HfVTi2O8 [Cmm2], (100)-plane biaxial strain: +1% | DFT (PBE) (remark: doubtful: the average over energy may be far from the value at the Fermi level itself, and can even change the other way) | DOS within ~0.4 eV of EF: 0.258 states/eV per atom
Mn6Zn2BN [P4/mmm] | HSE06 hybrid DFT | max. atomic spin moment ms: 3.324 μ_B
Ba2PbZr3O9 [P4/mmm], at 2.5 GPa | DFT (PBEsol) | cell volume per atom: 14.3 Å³/atom
LaMn2Si2 [I4/mmm], ε_biax = +3% in the (001) plane, all other strains zero | revPBE | calculated E_gap: 0.00 eV
SnSi3 [P-3m1] | PBE0 | calculated direct band gap: 1.292 eV
B3 zinc oxide | PET-OMat-S (machine-learned potential) (remark: without LO-TO splitting) | highest-frequency Γ mode without LO–TO splitting: 362 cm-1 [expt.: ZnO (P63mc): highest zone-centre phonon 552 cm⁻¹ (the silent B1 mode, at 10 K, by inelastic neutron scattering, on a single crystal)]
Cu2AgSn [Fm-3m] | PET-OMat-S (machine-learned potential) | cell volume per atom: 16.1 Å³/atom
SrAl2HfO6 [Imm2], (001)-plane biaxial strain: -0.8% | DFT (PBE) | E_strain: 1.460 meV/atom | mean in-plane normal stress in the tension-positive convention: -2.486 GPa